Computed values

- Bi2PtNiO8 [#10]: optPBE-vdW calculated E_gap 0.00 eV
- SnInTa4C2 [#187]: PET-OMAD-S (machine-learned potential) bulk elastic modulus 172 GPa
- lithium tantalate (LiTaO3) [#167], +2.25% shear strain between [0001] and [1-100]: HSE12s calculated E_gap 4.93 eV [experiment: unstrained LiTaO3 (R3c): band gap = 4.64 eV (optical absorption edge)]
- Hf2SSe3 [#156]: rev-vdW-DF2 volume 24.1 Å³/atom
- PtZrS4 [#10], +1% uniaxial strain along [001]: TPSSh calculated lowest direct bandgap 1.641 eV
- PtIrRu4W2 [#5], C2 order: HISS (remark: doubtful: it includes the strain energy of another functional's geometry) total energy with respect to the Amm2-ordered phase -4.002 meV atom⁻¹
- Al5PdTb [#123]: HSE06 S-wave velocity of the polycrystalline material 3.594 km s⁻¹, θ_D from the mean sound velocity 449.8 K
- VCr3MgSe8 [#160]: PBEsol magnetization M 0.69 μ_B/atom
- C8H32B6CrO2 [#14], at 4.5 GPa: DD-PBE0 (remark: not the ground state; doubtful: the run may have ended in a false, metastable or unconverged electronic or spin state) calculated E_gap 4.81 eV
- V2PdAuS4 [P312]: r2SCAN volume 16.3 Å³/atom
- C2H5N3O3 [#9]: rVV10 volume 8.3 Å³/atom [experiment: volume = 8.42 Å³/atom (77 K, diffraction)]
- Zr6CSb [#148]: r2SCAN lattice parameter a 8.716 angstrom, unit-cell edge length c 7.661 angstrom, calculated density 6.733 g/cm^3, average distance from each atom to its closest neighbor 2.373 angstrom
- ZnCd5STe5 [#25]: HSE06 calculated lowest direct bandgap 1.494 eV, median energy of optical excitations 5.384 eV
- WNb2TaC4 [#160], R3m order with 20% unlike pairs: r2SCAN lattice parameter a 3.145 angstrom, unit-cell edge length c 30.76 angstrom, calculated density 11.32 g/cm^3, average distance from each atom to its closest neighbor 2.210 angstrom
- Sr2LiAuO4 [P4/mmm]: HSE06 calculated E_gap 3.04 eV
- Cr7Si [I4/mmm]: r2SCAN mean density of states in a window of roughly ±0.2 eV centred on E_F 0.624 states/eV per atom